Computed values

In experiments on RbVO3 (Pbcm), the volume is 17.18 Å³/atom (diffraction). We ran r2SCAN+rVV10 on rubidium metavanadate (P4mm) and found that its mean atomic volume is 14 Å³ per atom. We ran r2SCAN+rVV10 on YNaCl₄ (Imma) and found that its net magnetic moment μ is 0.0 μB/atom. When RhAsTe (pyrite type, Pa-3) is measured, the density is 8.66 g/cm³ (298 K, X-ray density). When RhAsTe (P2₁3) is calculated with r2SCAN meta-GGA, the theoretical density is 8.50 g/cm³ and the E_coh per atom is 4.08 eV/atom. We ran HSE06 hybrid DFT on BeNa₂P₂ (P4̄2₁m) and found that its computed smallest direct band-gap energy Eg,dir is 1.82 eV. As measured, RuSi (P213) has a band gap of 0.26 eV (electrical transport). When FeSi-type ruthenium monosilicide (P2₁3) is calculated with HSE06 hybrid DFT, the computed energy gap is 0.7 eV. When Mg₇Fe₄O₁₈H₁₀ (Cm) is calculated with r2SCAN+rVV10, the heat of formation is -1.9 eV/atom. We ran r2SCAN+rVV10 on ZrLaAs (I4/mmm) (remark: the magnetic order is undecided) and found that its maximum atomic magnetic moment μ_max is 0.22 μ_B, its saturation magnetization is 0.00 T, its magnitude of the spin polarization at the Fermi level is 0.0 % and its lowest energy among non-FM spin configurations, referenced to FM is -4 meV per magnetic atom. Experiment gives NiSb2 (Pnnm) a formation enthalpy of -74.1 kJ/mol (ε). We ran r2SCAN meta-GGA on nisbite (nickel diantimonide) and found that its heat of formation is -0.2 eV/atom. When K2MnIrO6 (R3) is calculated with r2SCAN meta-GGA, the theoretical density is 5.01 g/cm³, the energy relative to the most stable decomposition products is 62 meV atom⁻¹ and the E_coh per atom is 4.41 eV/atom. We ran HSE06 hybrid DFT on WSeBr₃ (C2/m) and found that its computed energy gap is 1.8 eV. When Heusler InAg₂Ho is calculated with PBEsol with Hubbard-I f levels, the DFT+Hubbard-I bandgap, when zero or bounded by a 4f state is 0.0 eV. We ran DFT (PBE) on Cu4O3 (I41/amd) and found that its net magnetic moment μ is 0.0 μB/atom. When Na2Be4SiP2 (I4/mmm) is calculated with LAK, the mean atomic volume is 14 Å³ per atom. When Zr₂Sc₃K₃O₁₀ (Cm) is calculated with r2SCAN+rVV10, the heat of formation is -3.3 eV/atom. When WKOF₅ (I4mm) is calculated with DD-r2SCANH with spin-orbit coupling, the computed energy gap is 10.2 eV. When ditellurium chloride (Cm) is calculated with r2SCAN+rVV10, the net magnetic moment μ is 0.0 μB/atom. When Al₃Ni₂Tm (P6/mmm) is calculated with DFT (PBE), the heat of formation is -0.7 eV/atom. When CsMgPtF5 (Imma) is calculated with r2SCAN meta-GGA, the heat of formation is -2.7 eV/atom. When Cu₄CsSe₄ (P2₁/m) is calculated with r2SCAN+rVV10, the theoretical density is 5.15 g/cm³, the energy relative to the most stable decomposition products is 48 meV atom⁻¹, the E_coh per atom is 3.54 eV/atom and the density of states at the Fermi level is 0.60 per eV per atom. When LiBaPdSi (P4/nmm) is calculated with r2SCAN meta-GGA, the mean atomic volume is 28 Å³ per atom. We ran r2SCAN+U+rVV10 on RbMnO2 (P21/m) and found that its theoretical density is 4.65 g/cm³. When Ga₃SeS₂ (C2/m) is calculated with r2SCAN meta-GGA, the heat of formation is -0.6 eV/atom. We ran r2SCAN meta-GGA on BePtV (P6₃/mmc) (treated as non-magnetic) and found that its heat of formation is -0.6 eV/atom. When Ti₃Ca₅F₁₆ (F222) is calculated with r2SCAN meta-GGA (remark: the magnetic order is undecided), the maximum atomic magnetic moment μ_max is 1.48 μ_B and the saturation magnetization is 0.23 T. When LuAlO3 (P63/mmc) is calculated with r2SCAN meta-GGA, the mean atomic volume is 11 Å³ per atom. When SrMgSiS4 (I-4) is calculated with r2SCAN+rVV10, the heat of formation is -1.5 eV/atom. We ran r2SCAN meta-GGA on Ta₂MgB₄C (P6₃/mmc) and found that its mean atomic volume is 10 Å³ per atom. When NbCoO₄ (I4₁md) is calculated with r2SCAN+U, the net magnetic moment μ is 0.0 μB/atom. When Ra2AgReO6 (Fm-3m) is calculated with DD-r2SCANH with spin-orbit coupling, the Eg^dir − Eg (DD-r2SCANH) is 0.13 eV. When GaReGe (P4/nmm) is calculated with r2SCAN meta-GGA, the net magnetic moment μ is 0.0 μB/atom. We ran r2SCAN meta-GGA on Sr₂RaTeO₆ (R3m) and found that its mean atomic volume is 16 Å³ per atom. We ran DFT (PBE) on WTa₃B₃ (Cmcm) and found that its theoretical density is 14.93 g/cm³, its energy relative to the most stable decomposition products is 23 meV atom⁻¹, its E_coh per atom is 8.06 eV/atom and its density of states at the Fermi level is 0.24 per eV per atom.